DFT results

Compound & Space group & System & Method & Remark & Volume [Å³ per atom] & experiment \\
\hline
W2MoO9 & Cmmm & -1% biaxial strain in the (001) plane & MACE-MPA-0 (machine-learned potential) & - & 15.3 & - \\
rhombohedral NbHfCN & R3m & ε_[1-100] = -1.5%, uniaxial & CHGNet 0.3.0 (machine-learned potential) & - & 11.6 & - \\
rhombohedral AlGaO3 & R32 & (10-10) plane strained biaxially by -1.2% & DFT-r2SCAN & - & 8.9 & - \\
cubic GaSc3B & Pm-3m & at p = 6 GPa & PET-OMat-S (machine-learned potential) & - & 18.4 & - \\
Sr2ZrRuO6 & I4/m & +2.4% uniaxial strain along [001] & DFT-PBEsol & - & 12.9 & - \\
TaNb5N6 & C2/m & -1% biaxial strain in the (001) plane & PET-MAD-S 1.6 (machine-learned potential) & - & 10.7 & - \\
cubic Pd3LaSe4 & Pm-3n & (110) plane strained biaxially by +1.5% & PET-MAD-S 1.6 (machine-learned potential) & - & 22.3 & - \\
ZrRuSi & P-62m & -3% biaxial strain in the (0001) plane & DFT-PBE & - & 15.6 & unstrained ZrRuSi (P-62m): volume = 15.78 Å³/atom (diffraction) \\
trigonal Bi2Se & P-3m1 & ε_[11-20] = +3.6%, uniaxial & GFN1-xTB (tight binding) & doubtful: it relaxed to a cell whose proportions differ from the given one's by over 8% & 28.6 & - \\
orthorhombic Fe4Er3Ge4 & Immm & - & DFT-PBE & - & 17.0 & - \\
rhombohedral Hf2ZnMgO6 & R3 & - & DFT (LDA) & - & 11.0 & - \\
tetragonal niobia & I4/mmm & at p = 2 GPa & DFT-r2SCAN & - & 18.6 & Nb2O5 (C2/c) at ambient pressure: volume = 11.91 Å³/atom (diffraction) \\
trigonal PbSn2SeTe2 & P3m1 & - & DFT-PBE & - & 31.8 & - \\
wurtzite-derived orthorhombic zinc tin nitride & Pna21 & - & PET-OMat-S (machine-learned potential) & - & 13.9 & - \\
tetragonal Ni2YbSiGe & I4mm & - & DFT-PBE & - & 15.8 & - \\
tetragonal magnesium difluoride & - & - & DFT-PBEsol & - & 10.9 & volume = 10.87 Å³/atom (diffraction) \\
tetragonal TiNbO4 & P4/mmm & ε_[001] = +1.6%, uniaxial & MACE-MPA-0 (machine-learned potential) & - & 10.3 & - \\
tetragonal Al2AsSb & P4/mmm & - & WC & - & 21.3 & - \\
fcc Ir & Fm-3m & - & DFT-r2SCAN & - & 14.3 & volume = 14.15 Å³/atom (diffraction) \\
orthorhombic Zr2PbBaO6 & Pmm2 & - & DFT-PBE & - & 15.1 & - \\
orthorhombic SnInAu3Co3 & Pmm2 & - & MACE-MPA-0 (machine-learned potential) & - & 18.0 & - \\
hexagonal SiGeC2 & P-6m2 & (10-10) plane strained biaxially by -2.25% & rev-vdW-DF2 & - & 14.5 & - \\
HfZrSi2O8 & I-4m2 & - & DFT-PBE & - & 11.1 & - \\
L12 Au3Pt & - & - & rev-vdW-DF2 & - & 16.9 & - \\